Computed values

r2SCAN+SOC gives In3Al3P5Bi (space group Cm) a calculated band gap of 0.59 eV.

hybrid DFT (HSE06) predicts that chalcopyrite GaAs0.5P0.5 has a calculated band gap of 1.99 eV. Experimentally, GaAs0.5P0.5 (alloy, F-43m) has a band gap of 2.0 eV (300 K).

HSE12s predicts that MgHf2Sn (space group P4/mmm) has a calculated band gap of 0.00 eV.

DFT-PBEsol gives In2Se (space group No. 164) a calculated band gap of 0.00 eV.

hybrid DFT (HSE06) gives Hf3RuGa2 (space group No. 123) a calculated band gap of 0.00 eV.

SCAN+rVV10 gives NaBaSrO6I (space group R3) a calculated band gap of 2.72 eV.

evGW0@r2SCAN gives Li2MgZnH6 (space group No. 146) (at p = 12 GPa) a calculated band gap of 5.26 eV.

B3LYP gives HgV2O6 (space group No. 38) a calculated band gap of 3.09 eV.